| Crystal | Space group | System | Functional | Remark | Result | experimental value |
|---|---|---|---|---|---|---|
| Ta3NbMo4 | P4/mmm | - | DFT (PBEsol) | - | theoretical E_gap 0.00 eV | - |
| orthorhombic Ge₂Se₃Sr | Immm, no. 71 | - | HSE06 hybrid DFT | - | ΔEf -0.78 eV per atom | - |
| monoclinic C₄Ge₃ | C2/m, no. 12 | - | r²SCAN0 | - | theoretical E_gap 2.35 eV | - |
| hexagonal GaInS₃ | P6₁, no. 169 | (0001)-plane biaxial strain: -1% | r2SCAN meta-GGA | - | strain energy per atom 1.187 meV/atom; average in-plane normal stress (+ tensile, − compressive) -0.689 GPa | - |
| tetragonal Cl₅Cs₂In | P4/mmm, no. 123 | under uniaxial strain of +1% in the [100] direction | HSE06 hybrid DFT | - | c lattice constant 5.201 Å; ρ 3.077 g/cm³; nearest-neighbor distance averaged over all atoms 2.818 Å; minimum first-shell coordination distance d_min of In 2.490 Å; maximum first-shell In–neighbour separation r_max 2.601 Å; mean transverse normal strain -0.094 % | - |
| Pb3HgTe4 | P4/mmm | - | r2SCAN meta-GGA | - | unit-cell parameter a 4.548 Å; c lattice constant 12.90 Å; ρ 8.290 g/cm³; nearest-neighbor distance averaged over all atoms 3.187 Å; minimum first-shell coordination distance d_min of Hg 3.172 Å; maximum first-shell Hg–neighbour separation r_max 3.216 Å | - |
| hexagonal AuCu₅ | P6̄2m, no. 189 | - | EAM (force field) | - | bulk modulus K 111 GPa | - |
| PtSeO4 | Cmcm | at 2.5 GPa | HSE06 hybrid DFT | - | theoretical E_gap 1.72 eV | - |
| monoclinic zinc tantalate | C2, no. 5 | (001)-plane biaxial strain: -2.4% | DFT (PBEsol) | - | average volume per atom 12.1 Å^3/atom | unstrained ZnTa2O6 (Pbcn): volume = 11.32 Å³/atom (diffraction) |
| tetragonal oxygen | P4₂/mnm, no. 136 | under an applied pressure of 4 GPa | r²SCAN+D3(BJ) | doubtful | nearest-neighbor distance averaged over all atoms 1.220 Å | - |
| ZrNbSn2Te8 | Pm | - | r²SCAN+D3(BJ) | - | average volume per atom 31.6 Å^3/atom | - |
| tetragonal AuLa₂LiO₂S₂ | P4̄m2, no. 115 | - | DFT (PBEsol) | - | reciprocal of the direction-averaged inverse hole effective mass 0.580 m_e; Hill shear modulus 37.08 GPa; VRH Young's modulus 96.75 GPa; elastic stiffness constant C11 161.5 GPa; elastic stiffness constant C12 50.79 GPa | - |
| rhombohedral Br₆PdSr | R3̄, no. 148 | under uniaxial strain of +1% in the [11̄00] direction | DD-r²SCANH | - | theoretical E_gap 2.07 eV | - |
| 1T-TaS2 | P-3m1 | - | DFT-LDA | - | N(E) within ~0.2 eV of EF 0.457 states/eV per atom; mean Fermi speed 5.725 10⁵ m/s | - |
| monoclinic dibarium trisilicate | C2/m, no. 12 | - | vdW-DF | doubtful: it includes the strain energy of another functional's geometry | ΔEf -2.79 eV per atom | Ba2Si3O8 (P21/c): formation enthalpy = -1000.2 kcal/mol (298 K) |
| orthorhombic AuCoFeV | Pmmm, no. 47 | - | DFT (PBEsol) | doubtful; without LO-TO splitting | top zone-centre optical mode 251 cm⁻¹ | - |
| tetragonal platinum monoboride | I4/mmm, no. 139 | - | r2SCAN meta-GGA | - | average volume per atom 13.7 Å^3/atom | PtB (P63/mmc): volume = 9.91 Å³/atom (diffraction) |
| tetragonal PbSnTe₂ | P4/mmm, no. 123 | - | PET-OMat-S (machine-learned potential) | - | average volume per atom 34.3 Å^3/atom | - |
| monoclinic C₃Nb₅TaTe₆ | Cm, no. 8 | - | BEEF-vdW | - | average volume per atom 20.9 Å^3/atom | - |
| trigonal CCl₂N₂Sr₂ | P3̄m1, no. 164 | - | rSCAN | - | electron effective mass 0.76 m_e | - |
| monoclinic FeKSe₂ | C2/c, no. 15 | (001)-plane biaxial strain: -0.75% | DFT (PBEsol) | doubtful: the gap is so narrow that the bands may be inverted | reciprocal of the direction-averaged inverse hole effective mass 0.936 m_e | - |
| monoclinic C₁₈H₁₄N₂S₄ | P2₁/c, no. 14 | biaxially strained by +1% in the (100) plane, cell otherwise fixed | rVV10 | doubtful | reciprocal of the direction-averaged inverse hole effective mass 4.670 m_e | - |
| hexagonal B₂CaLaNi₆Pt₂ | P6/mmm, no. 191 | - | WC | - | N(E) within ~0.4 eV of EF 0.459 states/eV per atom | - |
| hexagonal CaCo₅ | P6/mmm, no. 191 | - | DFT (PBEsol) | - | lowest optical-branch frequency at the BZ center (negative for an imaginary mode) 117.2 cm⁻¹ | - |